TaSbS₅ (I4mm) by SevenNet-l3i5 (machine-learned potential) -> cell volume per atom 37.8 Å³ per atom
scandium indium oxide (ScInO₃) (R3c), -1% biaxial strain parallel to (101̄0) by PBEsol -> frequency of the lowest Γ-point optical mode (negative values denote imaginary frequencies) 141.1 cm-1
tantalum niobium molybdenum phosphide (Ta₂NbMoP₄) (P3m1), +4.5% biaxial strain parallel to (0001) by TPSS -> density of states within about 0.2 eV of the Fermi energy 0.279 states/eV per atom
ordered HgS₀.₅Se₀.₅ (P3m1) by PET-MAD-S 1.6 (machine-learned potential) -> compression modulus 50 GPa
scandium gallium aluminum nitride (ScGaAl₂N₄) (P3m1), -1% biaxial strain parallel to (0001) by PBEsol -> hole conductivity effective mass (directional harmonic mean) 0.799 m_e, strain energy per atom 2.639 meV per atom, ⟨σ_∥⟩ (tension positive) -3.592 GPa
Rh-Au-Cu-Zn compound RhAuCu₂Zn₄ (Pmmm) by SevenNet-l3i5 (machine-learned potential) -> formation energy -0.22 eV atom⁻¹
SiGe (P63/mmc) by r2SCAN -> formation energy 0.47 eV atom⁻¹
lead fluoride (PbF₂) (Fm3̄m), +4.5% [110]/[001] shear strain by r2SCAN (remark: without LO-TO splitting) -> highest optical phonon frequency at Γ 255 cm-1; vs experiment: unstrained PbF2 (Fm-3m): highest zone-centre phonon = 257 cm⁻¹ (300 K, Raman scattering)
titanium vanadium silicide (TiVSi₄) (F222) by PET-MAD-S 1.6 (machine-learned potential) -> cell volume per atom 13.1 Å³ per atom
InAlPAs (R3m), on the lattice of InGaPAs by GFN1-xTB (tight binding) -> frequency of the lowest Γ-point optical mode (negative values denote imaginary frequencies) 29.17 cm-1
LiAgNiTe2 (C2/m) by r2SCAN (remark: doubtful: it includes the strain energy of another functional's geometry) -> formation energy -0.07 eV atom⁻¹
rocksalt YN, +0.8% biaxial strain parallel to (001) by SCAN -> computed electronic band gap 0.55 eV; vs experiment: unstrained YN (Fm-3m): band gap = 1.5 eV